formula, space group, system, method, result, experimental value
MgCr2O4 (magnesium chromite), Cmcm, -, rev-vdW-DF2, formation energy per atom -2.29 eV per atom, "MgCr2O4 (picrochromite, Fd-3m): formation enthalpy = -1783.6 kJ/mol, or -2.6408 eV/atom (298.15 K)"
skutterudite CoAs3, Im-3, -, r²SCAN+D4, formation energy per atom -0.31 eV per atom, -
Bi2WO6, Pca21, on the r2SCAN structure, GLLB-SC, theoretical bandgap 3.52 eV, -
TiOBr (titanium(III) oxybromide), Pmmn, -, optB88-vdW, lattice constant a 3.377 Å; b lattice parameter 4.031 Å; cell parameter along the c axis 7.993 Å, "a = 3.487, b = 3.787, c = 8.529 Å (diffraction, on the paper's own axes)"
Tl2TeBr6, P4/mnc, -, B3LYP, theoretical smallest valence-to-conduction band separation at the same k-point 3.48 eV, optical gap = 2.06 eV (optical)
RbAuI3, C2/m, -, revTPSS, formation energy per atom -0.66 eV per atom, -
BaTi5O11 (barium pentatitanate), P2_1/c, -, revPBE, volume per atom 12.5 Å³ per atom, volume = 11.77 Å³/atom (diffraction)
C15 TaCo2, Fd-3m, -, r²SCAN+rVV10, total magnetic moment per atom 1.03 Bohr magnetons per atom, -
tetragonal thallium indium selenide, -, -, "r²SCAN, Reuss's bound, as under hydrostatic pressure", bulk modulus 27 GPa, -
YFe3, R-3m, -, HSE06+D3, volume per atom 16.1 Å³ per atom, -
crocoite (lead(II) chromate), -, -, r²SCAN0, theoretical smallest valence-to-conduction band separation at the same k-point 4.01 eV, "band gap = 2.3 eV (monazite, monoclinic P21/n, optical absorption)"
portlandite (hydrated lime), -, -, revPBE, volume per atom 12.9 Å³ per atom, volume = 11.04 Å³/atom (diffraction)